Hf1 Ni1 Sc1 (Pnma, no. 62) by r2SCAN+rVV10 → heat of formation -0.4 eV/atom
Te2 Zr1 (P63mc, no. 186), Y on the Zr site, dopant: Y, 25% by DFT (LDA) → density of states N(E) averaged over approximately E_F ± 0.4 eV 0.400 states/eV per atom
Mn1 S2 (R-3m, no. 166) by r2SCAN+rVV10 → cell volume per atom 20 Å³ per atom; vs experimental value: Mn1 S2 (Pa-3): volume = 18.76 Å³/atom (diffraction)
Au3 Sc4 Sn1(10-10) (R-3m, no. 166), slab thickness = 6.9 Å by DFT-r2SCAN → E_surf 1.2 J/m²
Co1 Y2 Zn1 (P4/mmm, no. 123), neutral Co-on-Zn antisite defect, 32-site supercell, all Δμ = 0 relative to the elemental phases by DFT-PBEsol → formation energy E_f 0.8 eV
Pb2 Pt1(100) (I4/mcm, no. 140), slab thickness = 7.0 Å by AM05 (remark: doubtful) → density of states N(E) averaged over approximately E_F ± 0.2 eV 0.443 states/eV per atom
K2RuBr6 (C2/m) by BLYP (remark: doubtful: it includes the strain energy of another functional's geometry) → heat of formation -1.0 eV/atom
Bi1 C1 Y3(10-10) (P63/mmc, no. 194), slab thickness = 5.8 Å by SevenNet-l3i5 (machine-learned potential) → E_surf 0.3 J/m²
Cs2 S3 Te1 Y2(11-20) (P3m1, no. 156), slab thickness = 4.1 Å by DFT-HSE06 → IP 5.1 eV
Ir1 Rh3 (Pm-3m, no. 221) by DFT-PBEsol → cell volume per atom 14 Å³ per atom
BaCu2InSe4 (I-42m) by DFT-PBEsol → cell volume per atom 24 Å³ per atom
LaPd9In2 (P4/mmm), neutral Pd vacancy (site 2 of 4), 24-atom cell by SG4 → density of states N(E) averaged over approximately E_F ± 0.4 eV 0.619 states/eV per atom
K2CdSnS4 (I-42m), (001) surface, 13.4 Å film by HSE12s → calculated E_gap 1.1 eV; vs experimental value: bulk K2CdSnS4 (monoclinic): band gap = 2.2 eV
Br6 K2 Sc1 Tl1 (R3, no. 146), neutral interstitial Ne, periodic cell with 30 atoms by DFT-HSE06 (remark: doubtful: the cells may differ in a second way, such as a distortion that only some of them made, so their differences needn't come from the stated change) → calculated maximum bandgap in the neighbourhood of the Fermi energy 4.003 eV, calculated energy separation between the highest filled and lowest empty states 4.003 eV
CsRbAgSb (P21/m), neutral Sb vacancy, 32-atom cell, from the pure elements by vdW-DF2 (remark: doubtful: it includes the strain energy of another functional's geometry) → formation energy E_f 2.5 eV
Fe1 Ni7 (I4/mmm, no. 139), neutral vacancy on the Ni sublattice (next to 12 Ni), nickel-rich, 32 atoms/cell by PET-OMat-S (machine-learned potential) → formation energy E_f 1.6 eV
Hf6Zn7 (R-3m) by DFT-PBEsol → density of states N(E) averaged over approximately E_F ± 0.4 eV 0.835 states/eV per atom, Voigt–Reuss–Hill shear modulus 60.11 GPa, E_VRH 154.7 GPa, single-crystal elastic constant C11 208.4 GPa, single-crystal elastic constant C12 86.22 GPa, single-crystal elastic constant C13 74.84 GPa
AgTeSe4 (P2/c) by DFT-PBEsol → minimum interatomic distance 2.358 Å
Cu3Au-type PdCu3, Nb on the Pd site, 1 in every 8 substituted by HISS → density of states N(E) averaged over approximately E_F ± 0.4 eV 0.251 states/eV per atom
Al6 C3 N2 (R-3m, no. 166), Pb on the Al site (next to 3 C), 1 in every 18 substituted by TM (remark: doubtful: it includes the strain energy of another functional's geometry) → substitution energy E_sub 5.0 eV
As4 S3 Si1 Y8 (R-3m, no. 166), Ge on the As site (site 1 of 2), 1 in every 8 substituted by SG4 (remark: doubtful: it includes the strain energy of another functional's geometry) → substitution energy E_sub 1.2 eV
K2 Ni1 O2 (I4/mmm, no. 139) by DFT-HSE06 → max. atomic spin moment m_s 1.470 μ_B
chalcopyrite CuBSe2, Ge on the B site, 1 in every 8 substituted by DFT-HSE06 (remark: doubtful) → calculated maximum bandgap in the neighbourhood of the Fermi energy 1.048 eV
Pd2 Sn1 Y1(10-10) (P63/mmc, no. 194), slab thickness = 3.9 Å by r2SCAN+SOC → E_vac − E_F 3.6 eV
Hf3 La2 O9 (I23, no. 197), neutral vacancy on the Hf sublattice, 28-site supercell, all Δμ = 0 relative to the elemental phases by DFT-PBEsol → formation energy E_f 15.1 eV
Cu2 Mg3 Rh1(110) (P4/mmm, no. 123), slab thickness = 8.9 Å by DFT-PBEsol → E_vac − E_F 4.0 eV
Ba3Sn8Bi (P3m1) by MACE-MPA-0 (machine-learned potential) → single-crystal elastic constant C44 10.95 GPa, Voigt-Reuss-Hill Poisson ratio ν_VRH 0.380
B8 Nb1 Sr2 Ti1 (Immm, no. 71) by DFT-r2SCAN → density of states N(E) averaged over approximately E_F ± 0.4 eV 0.297 states/eV per atom, energy of mixing ΔE_mix (reference states: SrNbB4 and SrTiB4, both in space group P6/mmm) -2.179 meV per atom
S9 Sb2 Si3 (P63/m, no. 176) by PET-MAD-S 1.6 (machine-learned potential) → cell volume per atom 27 Å³ per atom
Cu4 Y3 Zn2 (C2/m, no. 12) by r2SCAN+rVV10 → density of states N(E) averaged over approximately E_F ± 0.2 eV 0.686 states/eV per atom
Ba2 Ga4 Pd3 Pt1 (C222, no. 21), Cd on the Pd site (5-fold site), 1 in every 9 substituted by DFT-r2SCAN → density of states N(E) averaged over approximately E_F ± 0.4 eV 0.490 states/eV per atom
InGaSb2 (Pmc21), (010) surface, 7.7 Å film by DFT-HSE06 → EA 3.8 eV